- Sr2SiS4 (P21/m): DD-r2SCANH with spin-orbit coupling calculated energy gap 4.82 eV [experimental value: band gap = 4.35 eV (monoclinic P21/m, powder, diffuse reflectance)]